Computed values

Cd₈Si₈Sb₁₅Se (C2) / HSEsol / net moment: 0.00 μB/atom
Nb₃AlC (niobium aluminum carbide) (Cmcm), (010) slab / DFT (PBEsol) / surface energy: 2.63 J/m2
Ruddlesden–Popper Li₂SrTa₂O₇ (Cmcm) / hybrid DFT (HSE06) / calculated least direct gap: 3.85 eV / calculated band gap with spin-orbit coupling: 3.84 eV; vs lab value: optical gap 3.9 eV (roughly, at an unstated temperature, by diffuse reflectance, on a powder)
Sc₈HfN₆ (scandium hafnium nitride) (R3̄) / r2SCAN+rVV10 / net moment: 0.00 μB/atom